PBEsol+DMFT run on cubic MnPt2Ga [#225] finished: largest long-lived d-shell local moment in the paramagnetic state = 3.865 μB, instantaneous d-shell moment (maximum over sites) = 3.971 μB
HSE06 run on cubic Ca3GaO [#221] finished: bulk modulus K = 53 GPa
PBEsol run on orthorhombic La2O3 [#60] (remark: without LO-TO splitting) finished: ω_max(Γ) = 508 cm⁻¹; vs measured: La2O3 (P-3m1): highest zone-centre phonon 408 cm⁻¹ (single crystal, Raman spectroscopy)
WC run on ferroelectric LiTaO3, (0001) in-plane biaxial strain of +1.5% finished: theoretical lowest direct bandgap = 3.785 eV; vs measured: unstrained LiTaO3 (R3c): smallest direct gap 4.9 eV (298 K)
r²SCAN run on Mg3Pd2Cu [P4/mmm] finished: heat of formation = -0.50 eV atom⁻¹
PET-OMat-S (machine-learned potential) run on rhombohedral ordered Sn0.5Ge0.125Si0.375 [#160] finished: cell volume per atom = 28.3 Å^3/atom
r²SCAN+rVV10 run on Ti2ZnN MAX phase, [1-100] axis strained uniaxially by +2.4% finished: cell volume per atom = 13.1 Å^3/atom
r²SCAN+D3(BJ) run on monoclinic MgSnO3 [#11], (001) in-plane biaxial strain of -1.5% finished: cell volume per atom = 13.3 Å^3/atom
PBEsol run on monoclinic MgLa2GeO6 [#12] finished: lowest zone-center optical phonon frequency (negative if imaginary) = 75.37 cm⁻¹, average high-frequency dielectric constant = 4.779, polarization-averaged long-wavelength refractive index = 2.186
HISS+SOC run on trigonal ordered Cd0.5Mg0.5Se0.25Te0.75 [#156], applied [1-100]–[11-20] shear of +3% finished: theoretical lowest direct bandgap = 2.040 eV
r²SCAN+D3(BJ) run on La2GaSn [Amm2] (remark: doubtful: it includes the strain energy of another functional's geometry) finished: heat of formation = -0.84 eV atom⁻¹
r²SCAN run on monoclinic Ca2Nb2O7 [#12] finished: cell volume per atom = 16.1 Å^3/atom; vs measured: Ca2Nb2O7 (Pna21): volume 12.73 Å³/atom (293 K, diffraction)
AM05 run on tetragonal BaCdGaGe2 [#119] (remark: doubtful: it includes the strain energy of another functional's geometry) finished: heat of formation = -0.35 eV atom⁻¹
r²SCAN+rVV10 run on trigonal Ti6N [#162] finished: density of states within about 0.2 eV of the Fermi energy = 0.728 states/eV per atom
optB86b-vdW run on cubic Y3InO [#221], cell parameters taken from Y3AlO finished: density of states within about 0.2 eV of the Fermi energy = 0.540 states/eV per atom
SOGGA run on tetragonal NaCa2BiO [#123] finished: cell volume per atom = 21.3 Å^3/atom